Calculations on Co3Cu (P-6m2) with DFT-PBEsol yield a unit cell dimension a of 2.461 Å, a c-axis length of 8.079 Å, a ρ of 9.419 g/cm^3 and a mean NN distance of 2.425 Å. Calculations on TaV2 Laves phase (Fd-3m, No. 227) with DFT-PBEsol yield a unit cell dimension a of 7.047 Å, a ρ of 10.74 g/cm^3, a mean NN distance of 2.635 Å, a shortest Ta–X distance (X in the first shell) of 2.922 Å and a longest center-to-vertex distance in the Ta coordination polyhedron of 3.051 Å. Experimentally, it has a = 7.16 Å (diffraction). With DFT-PBE, we obtain for rhombohedral Ag2Cu3NiSn2 (R3m, No. 160) a unit cell dimension a of 4.470 Å, a c-axis length of 22.35 Å, a ρ of 9.052 g/cm^3, a mean NN distance of 2.654 Å, a shortest Sn–X distance (X in the first shell) of 2.703 Å and a longest center-to-vertex distance in the Sn coordination polyhedron of 3.073 Å. Calculations on monoclinic CoNi3Si4 (Pm, No. 6) with DFT-PBE yield a unit cell dimension a of 5.222 Å, a lattice constant b of 3.235 Å, a c-axis length of 5.729 Å, a ρ of 5.960 g/cm^3, a mean NN distance of 2.280 Å and a β (conventional cell) of 90.14 °.